First-principles data

With DFT-PBEsol, we obtain for Mg-site Bi in akimotoite (MgSiO$_{3}$) (substitution level 1/8) a unit-cell edge length a of 4.822 angstrom, a unit-cell edge length c of 13.85 angstrom, an average nearest-neighbor distance at the 6-coordinate dopant site of 2.442 angstrom and a relative change in volume per atom of 5.226 %.
Calculations on KO3Br in R3m with HSE06@PBE yield a computed largest spacing between adjacent energy levels near the Fermi level of 5.022 eV and a computed energy separation between the highest filled and lowest empty states of 5.022 eV.
Calculations on D019 Co$_{3}$W in P6$_{3}$/mmc with DFT-PBEsol yield an atomic volume of 11 Å³ per atom. Experiment gives Co3W (P63/mmc) a volume of 11.69 Å³/atom (diffraction).
With DFT-PBEsol, we obtain for ScRu in R-3m (under +2% of biaxial strain in the (111) plane) a density of states within about 0.4 eV of the Fermi energy of 0.841 states/eV per atom.
With PET-OMAD-S (machine-learned potential), we obtain for a neutral Ca-on-Ge antisite in calcium palladium germanide Ca$_{2}$Pd$_{3}$Ge in R-3m (24-atom supercell, elemental reference states) a formation energy E$_{f}$ of 2.2 eV.
With DFT-PBE, we obtain for a (001)-cut slab of magnesium sulfide MgS (film thickness ~10 Å) a unit-cell edge length a of 3.694 angstrom, an average nearest-neighbor distance of 2.564 angstrom and a geometric thickness (center to center of the outermost atoms) of 8.001 angstrom.
Calculations on Co$_{3}$Ti$_{3}$GeSi$_{2}$ in P-62m with MACE-MPA-0 (machine-learned potential) yield a formation enthalpy of -0.7 eV per atom.
With DFT-PBEsol, we obtain for SnSiO$_{4}$ in Pnc2 a volumetric mass density of 5.951 g cm⁻³, an average nearest-neighbor distance of 1.793 angstrom, a unit-cell edge length a of 4.872 angstrom, a b of 4.470 angstrom, a unit-cell edge length c of 5.402 angstrom and a mean Sn–neighbor distance (6 nearest neighbors) of 2.047 angstrom.
Calculations on θ-Al$_{2}$O$_{3}$ with rigid-ion Morse (force field) yield an atomic volume of 9 Å³ per atom. In the lab, it shows a volume of 9.37 Å³/atom (diffraction).
Calculations on Be3CdS3Se in R3m with DFT-r2SCAN yield a computed band gap of 1.4 eV.
Calculations on a neutral N vacancy defect (site 7 of 8) in ScB$_{7}$N$_{8}$ in Cm (48-atom supercell, elemental reference states) with MACE-MPA-0 (machine-learned potential) (remark: doubtful: it includes the strain energy of another functional's geometry) yield a formation energy E$_{f}$ of 6.4 eV.
With DFT-PBE, we obtain for the simple cubic Ge (111) surface in Pm-3m (7.7 Å thick film) (remark: doubtful: it includes the strain energy of another functional's geometry) a surface energy of 0.6 J m⁻². When Ge (Fd-3m) is measured, the surface energy is 1.06 J/m² ((111) face, near liquid nitrogen temperature).
Calculations on a sheet of Hf3ZrS2Se4Te2 with optB88-vdW (remark: doubtful: it includes the strain energy of another functional's geometry) yield a formation enthalpy of -1.3 eV per atom.
Calculations on AlB$_{3}$N$_{2}$P$_{2}$ in P2$_{1}$/m with GFN1-xTB (tight binding) yield a hole effective mass (harmonic mean over directions) of 1.192 m_0 and a highest zone-center phonon frequency of the computed cell of 1133 cm⁻¹.
Calculations on Fe4Co3Pt in P4/mmm with DFT-PBE yield an atomic volume of 12 Å³ per atom.
Calculations on Se in P3$_{1}$21 with DFT (LDA) yield a highest zone-center phonon frequency of the computed cell of 217.5 cm⁻¹.
With DFT-PBEsol, we obtain for a neutral Al vacancy defect (site 5 of 5) in gallium aluminum nitride GaAl$_{5}$N$_{6}$ in P3m1 (48-atom supercell, elemental reference states) a formation energy E$_{f}$ of 9.5 eV.
Calculations on Hg$_{2}$Mg$_{2}$SeTe$_{3}$ in Pm with DFT-PBEsol yield a mean Hg–neighbor distance (4 nearest neighbors) of 2.776 angstrom.
With DFT-PBEsol, we obtain for the intermetallic CoNiCu (100) surface in C2/m (12.2 Å thick film) a magnetization M of 0.8 Bohr magnetons per atom.
With PBE+D3(BJ), we obtain for In3Ga3As5P in Cm (remark: doubtful: it includes the strain energy of another functional's geometry) an enthalpy of mixing ΔH$_{mix}$ from the R3m end members InGaAs$_{2}$ and InGaP$_{2}$ of 9.564 meV atom⁻¹.
With r2SCANh, we obtain for LaScTa2O8 in Cm a computed largest spacing between adjacent energy levels near the Fermi level of 4.657 eV and a computed energy separation between the highest filled and lowest empty states of 4.657 eV.
Calculations on BiSb3Se2Te4 in Cm with PET-OMAD-S (machine-learned potential) yield a formation enthalpy of -0.2 eV per atom.
Calculations on the zinc cadmium chloride Zn$_{3}$CdCl$_{8}$ in R-3m with DFT (LDA) yield a B$_{0}$ of 31 GPa.
Calculations on the TiHfGeSi$_{3}$ (100) surface in C2 (4.3 Å thick film) with DFT-PBE yield a work function Φ of 4.2 eV.
Calculations on the intermetallic Th$_{2}$Ag (101) surface in I4/mcm (4.5 Å thick film) with DFT-r2SCAN yield a work function Φ of 3.2 eV.
With PET-OMAD-S (machine-learned potential), we obtain for B2 CsCl a formation enthalpy of -2.0 eV per atom. As measured, it has a formation enthalpy of -443.04 kJ/mol (298 K).
With PBE+D3(BJ), we obtain for the GaBAsSb (11-20) surface in R3m (5.7 Å thick film) a work function Φ of 4.9 eV.
With DFT-PBEsol, we obtain for Mn substituting for Co in CoAl6 in I4/mmm (1 in 5) a unit-cell edge length a of 2.795 angstrom, a unit-cell edge length c of 26.65 angstrom, an average nearest-neighbor distance at the 8-coordinate dopant site of 2.452 angstrom and a relative change in volume per atom of 0.658 %.
Calculations on the scandium indium nitride Sc$_{3}$In$_{2}$N$_{5}$ in C2/m with MACE-MPA-0+D3(BJ) (machine-learned potential) yield a Hill-averaged shear modulus G$_{H}$ of 120.8 GPa, a Young's modulus (Voigt–Reuss–Hill average) of 299.2 GPa and a ν$_{VRH}$ of 0.238.
With PET-OMat-S+D3(BJ) (machine-learned potential), we obtain for a neutral Sb vacancy defect in yttrium bismuth antimonide Y$_{4}$Bi$_{3}$Sb in Pm-3m (32-atom supercell, elemental reference states) a formation energy E$_{f}$ of 3.5 eV.
With DFT-PBE, we obtain for a neutral native As interstitial in SbAs$_{4}$ in C2/m (supercell of 30 atoms, under antimony-rich conditions) a formation energy E$_{f}$ of 2.1 eV.
With DFT-PBEsol, we obtain for the (111) surface of MnCo3 in Pm-3m (7.9 Å film) (remark: doubtful) a density of states within about 0.2 eV of the Fermi energy of 1.815 states/eV per atom.